Ba3SnTi2O9 (space group P4/mmm), +1% biaxial strain in the (100) plane / CHGNet 0.3.0 (machine-learned potential) / E_strained − E_unstrained 2.262 meV atom⁻¹ / direction-averaged in-plane stress σ_ip (positive for tension) 2.516 GPa
FeTaO2Se2 (space group Cmmm) / DFT-LDA (remark: not the ground state; doubtful: it includes the strain energy of another functional's geometry) / enthalpy of formation -1.38 eV/atom
Ta2O5 (space group Cmmm), -1% biaxial strain in the (100) plane / DFT (PBE) / min. optical phonon freq. at Γ (imag. as negative) -56.85 cm-1 / average electronic part of the relative permittivity 5.390 / orientationally averaged refractive index in the long-wavelength limit 2.322; vs measured: unstrained Ta2O5 (phase not stated): electronic permittivity 4.84 (from refractive index squared), refractive index 2.24 (single crystal, at 514.5 nm)
minrecordite CaZnC2O6 / DFT (PBEsol) / mean atomic volume 10.7 Å³/atom
hcp Fe (space group P6_3/mmc) / DFT (PBE) / mean atomic volume 10.2 Å³/atom; vs measured: Fe (Im-3m): volume 11.73 Å³/atom (diffraction)
Re2AlB2 (space group Cmmm) / PET-OMat-S (machine-learned potential) / G_H 123.7 GPa / aggregate Young's modulus Y (VRH) 324.4 GPa / ν_H 0.311 / longitudinal acoustic velocity (polycrystalline average) 5.895 km s⁻¹ / polycrystalline shear wave velocity 3.085 km s⁻¹ / Debye characteristic temperature from elastic data 465.4 K
Sr2SnPbO6 (space group P4/mmm) / SevenNet-0 (machine-learned potential) / mean atomic volume 14.8 Å³/atom
CSi3 (space group P-4m2) / DFT (PBEsol) (remark: without LO-TO splitting) / ω_max(Γ) 627 cm-1